Crystal  Symmetry  System  Method  Remark  Result  experimental value
AlIn3Sb3N  R3m  -  MACE-MPA-0 (machine-learned potential)  -  volume 28 Å³ per atom  -
rhombohedral Ti₄PdPt₃Sn₃Si  #160  -  AM05  doubtful: it includes the strain energy of another functional's geometry  formation energy -0.7 eV per atom  -
trigonal YScInN₃  #156  neutral indium-on-scandium antisite (In_Sc), 24-atom cell  HSE06 hybrid DFT  -  calculated widest gap near the Fermi level 2.537 eV; calculated gap between filled and empty levels 2.537 eV  -
hexagonal RhCo (112̄0) surface  #187  5.2 Å film  DFT-LDA  -  magnetic moment 1.3 μB per atom  -
Mn2SiGe  P21  -  DFT (PBE)  -  magnetic moment 0.5 μB per atom  MnSi0.5Ge0.5 (alloy, B20 cubic chiral, P213): saturation moment per atom 0.5 μB (high-field magnetization)
monoclinic ordered Si₀.₅Ge₀.₅  #15  -  HSE06@PBE  -  calculated widest gap near the Fermi level 1.095 eV; calculated gap between filled and empty levels 1.095 eV  Si0.5Ge0.5 (alloy, amorphous): optical gap 1.43 eV (film, hydrogenated a-Si,Ge:H, about 50 at.% Ge, magnetron sputtered, Tauc plot)
diamond-cubic Ge  Fd-3m  -  PET-OMAD-S (machine-learned potential)  -  volume 23 Å³ per atom  volume 22.64 Å³/atom (298 K, diffraction)
rhombohedral Pt₂Cu₃ (101̄1) surface  #166  9.2 Å film  EAM (force field)  -  surface energy 2.2 J/m²  -
monoclinic AlBN₂ (010) surface  #8  5.3 Å film  HSE06@PBE  -  ionization energy 5.9 eV  -
tetragonal potassium hydrogen fluoride (100) surface  -  8.4 Å film  PET-MAD-S 1.6 (machine-learned potential)  -  surface energy 0.3 J/m²  -
hexagonal ordered AlTe₀.₅Se₀.₅  #187  -  r2SCAN+D4  -  volume 28 Å³ per atom  -
trigonal Si₃H  #164  -  DFT-LDA  -  volume 17 Å³ per atom  -